{"compound": "HfTiS2Se2", "system": "sheet", "method": "PBE", "remark": "doubtful", "DOS within ~0.4 eV of E_F [states/eV per atom]": 0.154}
{"compound": "GdOF", "space_group": "R-3m", "method": "PBEsol", "lattice constant a [Å]": 3.836, "cell length c [Å]": 19.17, "expt.": "a = 3.868, c = 19.269 Å (powder X-ray diffraction)"}
{"compound": "Al12SbP3As8", "space_group": "Cm", "method": "HSE03", "remark": "doubtful: it includes the strain energy of another functional's geometry", "ΔE_mix vs. Imm2 Al3PAs2 and Imm2 Al3SbAs2 [meV per atom]": 6.527}
{"compound": "MoPb2", "space_group": "P6422", "method": "PBEsol", "formation energy [eV/atom]": 0.67}